Computed values

Task: estimate the PBE result for Ba₂O₆PbTi in Fm-3m, No. 225.
Answer: average volume per atom 14.5 Å³ per atom

Task: estimate the GFN1-xTB (tight binding) result for AlAsGa₃P₃ in Amm2, No. 38 (+2.4% [100] uniaxial strain).
Answer: average volume per atom 22.7 Å³ per atom

Task: estimate the MACE-MPA-0 (machine-learned potential) result for Hf2Ti2NbN5 in Cm.
Answer: average volume per atom 10.8 Å³ per atom

Q: What does PBEsol give for NiPt in P-3m1, No. 164?
A: The average volume per atom is 13.1 Å³ per atom.

Task: estimate the PET-MAD-S 1.6 (machine-learned potential) result for ordered Ta₀.₅Nb₀.₅P in Imm2, No. 44 (-2% equibiaxial strain in (010)).
Answer: average volume per atom 15.5 Å³ per atom

Task: estimate the SevenNet-0 (machine-learned potential) result for α-quartz O₂Si in P3₂21, No. 154.
Answer: average volume per atom 13.4 Å³ per atom
As measured, it has a volume of 12.57 Å³/atom (diffraction).

Q: What does r2SCAN give for rhombohedral AlBiO₃?
A: The average volume per atom is 11.1 Å³ per atom.

Task: estimate the PBEsol result for NaCl-type SSn.
Answer: average volume per atom 23.5 Å³ per atom
In experiments on it, the volume is 24.39 Å³/atom (diffraction).